Formula & Space group & Case & Functional & Remark & Result & measured \\
\hline
Mn2Fe5Ni & Imm2 & - & PBEsol+DMFT & - & computed VBM–CBM gap 0.0 eV & - \\
Ag2MnSO6 & R3 & - & SevenNet-0+D3(BJ) (machine-learned potential) & - & arithmetic mean of the Voigt and Reuss shear moduli 22.97 GPa; modulus of elasticity (Hill average) 64.58 GPa; C11 206.5 GPa; C12 115.6 GPa; C13 68.48 GPa; C33 144.4 GPa & - \\
monoclinic BaAl₂PbO₆ (barium aluminum lead oxide) & P2₁/c & P = 2.5 GPa & PET-OMAD-S (machine-learned potential) & - & V/N 14 A^3/atom & - \\
β-TeO₃ & - & -0.8% axial strain in the [0001] direction & PBEsol & - & average electron effective mass 0.50 m_0 & - \\
C2H8FN4O4P & Cc & -2.4% uniaxial strain along [001] & HSE06+D3 & - & average electron effective mass 3.09 m_0 & - \\
trigonal Li₁₄P₂N₆O₃ & P3̄ & (0001)-plane biaxial strain: -2.4% & r2SCAN & - & cell parameter a 5.490 Å; unit-cell edge length c 8.063 Å; ρ 2.297 g/cm3; mean NN distance 1.832 Å; minimum distance from O to its nearest neighbors 1.753 Å; maximum first-shell bond length around oxygen 2.000 Å & unstrained Li14P2N6O3 (P-3): a = 5.688, c = 8.085 Å (powder X-ray diffraction) \\
Zr2TiS6 & P-31m & - & r2SCAN+rVV10 & - & average electron effective mass 0.70 m_0 & - \\
monoclinic Rb₂SrSn₂S₄ (rubidium strontium tin sulfide) & C2/m & (001)-plane biaxial strain: +2% & HSE06 & - & computed VBM–CBM gap 1.4 eV & - \\
ZrPt3Se5Te3 & P3m1 & +2.25% shear strain between [11-20] and [1-100] & r2SCAN+rVV10 & - & average DOS within approximately ±0.4 eV of the Fermi level 0.294 states/eV per atom; energy difference ΔE with respect to the unstrained lattice 1.752 meV per atom; shearing stress 1.094 GPa & - \\
tetragonal Cs₂CrF₅ (cesium chromium fluoride) & P4/mmm & in the Cs₂MoF₅ lattice & HSE06 & - & computed VBM–CBM gap 4.6 eV & - \\
orthorhombic InAl₃NSb₃ & Pmm2 & - & r2SCAN & without LO-TO splitting & highest Γ-point phonon frequency 394 1/cm & - \\
MnIr4Ge6 & I-42m & - & PBEsol & not the ground state & lowest optical-branch frequency at the BZ center (negative for an imaginary mode) 92.98 1/cm & - \\
triclinic C₈H₁₂Cl₄N₄O₂V₂ & P1̄ & P = 1 GPa & rVV10 & - & magnetization M 0.1 μB per atom & - \\
trigonal Ga₂NSb & P3m1 & applied [11̄00]–[0001] shear of +3% & LDA & doubtful & energy difference ΔE with respect to the unstrained lattice 1.000 meV per atom & - \\
orthorhombic Cr-Rh compound Cr₃Rh₁₃ & Amm2 & - & r2SCAN & doubtful & V/N 14 A^3/atom & - \\
CGe8Si3 & P3m1 & - & GFN1-xTB (tight binding) & without LO-TO splitting & highest Γ-point phonon frequency 518 1/cm & - \\
monoclinic Zn₂LuSbO₆ & C2/m & - & TASK & doubtful & hole eff. mass (directional harmonic avg.) 1.404 m_0 & - \\
Cu2Au3Sb & Cmmm & - & BEEF-vdW & - & average DOS within approximately ±0.2 eV of the Fermi level 0.319 states/eV per atom & - \\
tetragonal CdCuTiSe₄ (cadmium copper titanium selenide) & I4̄ & - & r2SCAN & - & V/N 26 A^3/atom & - \\
rhombohedral TaV₂MoO₆ (tantalum vanadium molybdenum oxide) & R3 & - & PET-OMat-S (machine-learned potential) & doubtful: it relaxed to a cell whose proportions differ from the given one's by over 8% & lowest optical-branch frequency at the BZ center (negative for an imaginary mode) 143.4 1/cm & - \\
Mo2AlCo5 & Amm2 & - & r2SCAN & doubtful: it includes the strain energy of another functional's geometry & formation enthalpy 0.0 eV atom⁻¹ & - \\
calcite-type CdCO₃ & - & - & r2SCAN & - & average electron effective mass 0.54 m_0 & - \\
orthorhombic MnO₂ (manganese oxide) & Pnnm & (001)-plane biaxial strain: +0.5% & LDA & - & magnetization M 0.0 μB per atom & - \\
cubic Zr-Rh-Ag-Sn compound ZrRhAgSn & F4̄3m & - & MACE-MPA-0 (machine-learned potential) & - & formation enthalpy -0.4 eV atom⁻¹ & - \\